Crystal & Symmetry & System & experiment & Functional & Remark & Result \\
\hline
ZrWS4 & P-6m2, No. 187 & - & - & GFN1-xTB (tight binding) & doubtful: it relaxed to a cell whose proportions differ from the given one's by over 8% & bulk modulus 58 GPa \\
cubic barium dichloride & - & - & - & PBE+D3(BJ) & - & shear modulus (Hill average) 12.35 GPa; Young's modulus (Hill average) 32.81 GPa; energy relative to the P-62m structure 0.34 meV/atom; Poisson's ratio (Hill average) 0.329; longitudinal speed of sound in a polycrystal 3.678 km/s \\
NiAl3 & R-3m & +0.75% biaxial strain in the (0001) plane & - & rSCAN & - & density of states within about 0.2 eV of the Fermi level 0.281 states/eV per atom \\
PdIr3SiGe3 & Pm & - & - & MACE-MPA-0 (machine-learned potential) & - & bulk modulus 164 GPa \\
Ni2CuSn & Fm-3m & -2.4% uniaxial strain along [111] & unstrained Ni2CuSn (Fm-3m): volume = 13.05 Å³/atom (diffraction) & PET-MAD-S 1.6 (machine-learned potential) & - & volume 12.8 Å³ per atom \\
W3MoO12 & Pmm2, No. 25 & +3% uniaxial strain along [001] & - & SCAN & - & calculated band gap 0.65 eV \\
W2SSe3 & P3m1, No. 156 & +1.5% uniaxial strain along [1-100] & - & r²SCAN+D3(BJ) & - & volume 20.0 Å³ per atom \\
AlGa3P4 & P-43m, No. 215 & -3% biaxial strain in the (001) plane & - & PET-OMAD-S (machine-learned potential) & - & lowest optical phonon at the zone centre (negative if imaginary) 80.69 cm⁻¹ \\